Calculated properties

As measured, LiN3 (C2/m) has a highest zone-centre phonon of 2092 cm⁻¹ (infrared-active asymmetric azide stretch).
Task: estimate the WC result for lithium azide in #166 (remark: without LO-TO splitting).
Answer: highest-frequency Γ mode without LO–TO splitting 2161 cm⁻¹

Q: What does HSE06 hybrid DFT give for K2AgIrH6 in P-3m1?
A: The calculated energy band gap is 3.8 eV.

In experiments on YOF (R-3m), the band gap is 7.2 eV (powder).
Task: estimate the B3LYP result for tetragonal yttrium oxyfluoride.
Answer: calculated minimum direct band gap 7.114 eV

Q: What does DFT (PBEsol) give for MgZnSe2 in Pmn21?
A: The volume is 22 Å^3/atom.

When unstrained BN (F-43m) is measured, the volume is 5.91 Å³/atom (diffraction).
Task: estimate the GFN1-xTB (tight binding) result for rhombohedral boron nitride (+1% uniaxial strain parallel to [11-20]).
Answer: volume 9 Å^3/atom

Q: What does PBEsol+DMFT give for CoNiCu in #107?
A: The max. long-lived d moment (PM state) is 1.154 μB, the maximum short-time (τ = 0) d-shell moment is 1.694 μB and the quasiparticle mass renormalization is 2.793.

Q: What does r2SCAN meta-GGA give for Rb₂NaInBr₄ in #10?
A: The volume is 36 Å^3/atom.

Q: What does DFT (PBEsol) give for CuGa₃P₂Te₂ in #115?
A: The lowest ω_opt(Γ) (< 0 if imaginary) is 46.61 cm⁻¹.

Task: estimate the r2SCAN meta-GGA result for K₂Na₂ZrSe₄ in #12.
Answer: hole effective mass mh* harmonically averaged over directions 0.652 mₑ

Q: What does r2SCAN meta-GGA give for In2AlGaB2N6 in P1?
A: The volume is 11 Å^3/atom.

Q: What does r2SCAN meta-GGA give for Ni₂SnSb in #187?
A: The lattice parameter a is 3.937 Å, the lattice parameter c is 5.063 Å, the density ρ is 8.744 g cm⁻³, the mean NN distance is 2.552 Å and the average distance between Ni and its 8 nearest neighbours is 2.584 Å.

Task: estimate the r2SCAN meta-GGA result for CaCdNH in #186.
Answer: average electron effective mass 0.25 mₑ

Q: What does DFT-LDA give for Mg₇Sn in #225?
A: The lowest ω_opt(Γ) (< 0 if imaginary) is 94.71 cm⁻¹.

Q: What does MACE-MPA-0 (machine-learned potential) give for CoFeB2 in Amm2?
A: The lowest ω_opt(Γ) (< 0 if imaginary) is 221.2 cm⁻¹.

Task: estimate the OFR2 result for LiAu₅Al in #123.
Answer: volume 17 Å^3/atom

Q: What does MACE-MPA-0+D3(BJ) (machine-learned potential) give for YGaAl₂N₄ in #25?
A: The volume is 12 Å^3/atom.

Task: estimate the DFT (PBEsol) result for ZrTaMn₂ in #65 (remark: doubtful: it relaxed to a cell whose proportions differ from the given one's by over 8%).
Answer: volume 15 Å^3/atom

Task: estimate the DFT-LDA result for Ba₃SSe₂ in #164.
Answer: calculated energy band gap 1.7 eV

Q: What does DFT (PBEsol) give for Fe₂Pd₃Ni in #12?
A: The net spin moment is 1.3 μB per atom.

Task: estimate the r2SCAN meta-GGA result for SrPtAs in P63/mmc.
Answer: DOS within ~0.2 eV of EF 0.598 states/eV per atom, direction-averaged Drude plasma frequency 4.786 eV, unscreened plasma energy in the basal plane 5.780 eV, ωp ∥ c 1.373 eV, mean ρ0 × λ over crystal directions 15.20 10⁻¹⁶ Ω m² and resistivity–mean free path product in the basal plane 10.70 10⁻¹⁶ Ω m²

Task: estimate the r²SCAN+D4 result for InAl₃P₃As in #25.
Answer: volume 22 Å^3/atom

In experiments on CdO (NaCl type, Fm-3m), the linear thermal expansion coefficient is 13.4 10⁻⁶/K (mean coefficient on heating, labelled alpha-1000).
Task: estimate the r2SCAN meta-GGA result for cadmium oxide in #136 (remark: doubtful: two programs disagree under PBEsol).
Answer: average linear thermal expansion coefficient at room temperature -0.587 ppm/K

Task: estimate the DFT (PBEsol) result for Sr3CaNi4C4 in I-42m.
Answer: longitudinal wave speed cL in a polycrystal 5.566 km/s, S-wave velocity of the polycrystalline material 2.909 km/s and θD from the mean sound velocity 377.6 K

Q: What does HSE06 hybrid DFT give for NaRbKAs in #216?
A: The formation enthalpy is -0.2 eV per atom.

When unstrained Cu2HgSnS4 (I-42m) is measured, the band gap is 0.9 eV (powder, diffuse reflectance).
Q: What does DFT (PBEsol) give for Cu2HgSnS4 in I-42m (-2.4% uniaxial strain along [100])?
A: The calculated energy band gap is 0.0 eV.

Q: What does DFT (PBEsol) give for Ba2AgCu in P4/mmm?
A: The formation enthalpy is 0.0 eV per atom.

Q: What does PET-OMAD-S (machine-learned potential) give for Pd₄Au in #71 ((010) biaxial strain, ε = +1.5%) (remark: without LO-TO splitting)?
A: The highest-frequency Γ mode without LO–TO splitting is 210 cm⁻¹.

Q: What does DFT (PBEsol) give for Mo2CoB2 in Immm (remark: without LO-TO splitting)?
A: The highest-frequency Γ mode without LO–TO splitting is 641 cm⁻¹.

Q: What does r²SCAN+rVV10+SOC give for Sr2IrZn in R3m (remark: doubtful)?
A: The mean Fermi velocity ⟨vF⟩ is 3.921 10⁵ m/s.

Q: What does DFT (PBEsol) give for AgCuIn2S4 in I-4 (remark: doubtful)?
A: The lattice thermal conductivity κ⊥ (normal to c) at room temperature is 3.888 W/mK.

Q: What does SevenNet-l3i5 (machine-learned potential) give for KMgZnBO3Br2 in R3 (remark: without LO-TO splitting)?
A: The highest-frequency Γ mode without LO–TO splitting is 1208 cm⁻¹.

Task: estimate the MACE-MPA-0 (machine-learned potential) result for MgRh₅ in #189 ((0001) biaxial strain, ε = -1%).
Answer: elastic strain energy 3.608 meV atom⁻¹ and mean biaxial stress (tension positive) -4.158 GPa